First-principles data

Crystal & Space group & Case & Theory & Remark & Result & observed \\
\hline
tetragonal Pb1 Rh4 Si3 Y4 & I4mm & - & r2SCAN+SOC & - & formation enthalpy -0.9 eV/atom & - \\
rhombohedral Ag1 Ba2 P1 & R$\bar{3}$m & - & B1WC & - & theoretical band-gap energy 1.4 eV & - \\
cassiterite (SnO$_{2}$) & - & -3% uniaxial strain along [110] & GGA-PBEsol & - & E$_{strained}$ − E$_{unstrained}$ 12.38 meV/atom; uniaxial stress (tension positive) -10.65 GPa & - \\
orthorhombic Cl3 K2 Tl1 & Immm & - & SCAN & - & theoretical E$_{g}$ (direct) 4.372 eV & - \\
RuCo2GeSi2 & P4mm & - & GGA-PBEsol & - & transverse elastic wave velocity in the polycrystal 2.447 km/s; elastic Debye temperature θ$_{D}$ 364.0 K & - \\
tetragonal In2 Mg1 Se4 & I$\bar{4}$2m & +0.8% biaxial strain in the (110) plane & PET-MAD-S 1.6 (machine-learned potential) & without LO-TO splitting & highest Γ-point phonon frequency 283 1/cm & - \\
cubic Fe1 Ir7 & Fm$\bar{3}$m & at 15 GPa & HISS & not the ground state & magnetic moment per atom 0.6 μ_B/atom & - \\
tetragonal Pt2 Sc1 Zn1 & I4/mmm & - & rev-vdW-DF2 & - & density of states within about 0.2 eV of the Fermi energy 0.296 states/eV per atom; average Fermi velocity 7.296 10⁵ m/s & - \\
MgZnAl & F-43m & - & PET-OMAD-S (machine-learned potential) & without LO-TO splitting & highest Γ-point phonon frequency 242 1/cm & - \\
tetragonal As5 B1 Ga4 & I$\bar{4}$m2 & +2% uniaxial strain along [100], other dimensions held & HSE06 hybrid DFT & - & theoretical E$_{g}$ (direct) 1.040 eV; E$_{strained}$ − E$_{unstrained}$ 3.992 meV/atom; uniaxial stress (tension positive) 3.001 GPa & - \\
tetragonal O6 Sc2 Sr3 & I4/mmm & +2.4% biaxial strain in the (001) plane, other dimensions held & SevenNet-l3i5 (machine-learned potential) & - & E$_{strained}$ − E$_{unstrained}$ 12.75 meV/atom; direction-averaged in-plane stress σ$_{ip}$ (positive for tension) 5.226 GPa & - \\
monoclinic C2 N1 O3 Y6 & C2/m & at 2 GPa & DFT-LDA & - & density of states within about 0.4 eV of the Fermi energy 0.138 states/eV per atom & - \\
Rb2V2Br5Cl & Amm2 & - & BLYP+U & not the ground state & magnetic moment per atom 0.6 μ_B/atom & - \\
SnZn3SSe3 & Pmm2 & - & vdW-DF3-opt2 & doubtful: the gap is so narrow that the bands may be inverted & m$_{e}$* 0.28 mₑ & - \\
cubic Ag1 Y1 Zn2 & Fm$\bar{3}$m & - & r2SCAN+SOC & - & formation enthalpy -0.3 eV/atom & - \\
Pb3Bi2Te6 & R-3m & - & rVV10 & - & atomic volume 36 A^3/atom & - \\
monoclinic Hf1 La2 Mg1 O6 & C2/m & - & r2SCAN meta-GGA & - & frequency of the lowest Γ-point optical mode (negative values denote imaginary frequencies) 84.79 1/cm; average ε$_{∞}$ 4.378; orientationally averaged refractive index in the long-wavelength limit 2.092 & - \\
rhombohedral Bi1 Se3 Tl1 & R3m & - & vdW-DF2 & - & formation enthalpy -0.3 eV/atom & - \\
trigonal S3 Se1 Sn1 Ta1 & P3m1 & - & r2SCAN+SOC & - & theoretical band-gap energy 0.0 eV & - \\
hexagonal Al3 Co1 Sc3 Si2 & P$\bar{6}$2m & - & HSE06 hybrid DFT & - & theoretical band-gap energy 0.0 eV & - \\
orthorhombic Ir1 Ti1 & Cmmm & - & vdW-DF-C09 & - & transverse elastic wave velocity in the polycrystal 2.452 km/s; elastic Debye temperature θ$_{D}$ 335.6 K & - \\
MoSi2-type Ti$_{2}$Pd & - & -4.5% biaxial strain in the (100) plane & PET-OMat-S (machine-learned potential) & - & atomic volume 16 A^3/atom & unstrained Ti2Pd (I4/mmm): volume = 16.00 Å³/atom (diffraction) \\
NiAg2Sn2 & P-6m2 & on the lattice of NiCu2Sn2 & PBEsol+SOC & - & theoretical band-gap energy 0.0 eV & - \\
triclinic Cu1 F6 Sn1 & P$\bar{1}$ & -3% uniaxial strain along [010] & GGA-PBEsol & - & largest single-site spin moment (m$_{max}$) 0.752 Bohr magnetons; E$_{strained}$ − E$_{unstrained}$ 0.923 meV/atom; uniaxial stress (tension positive) -0.737 GPa & - \\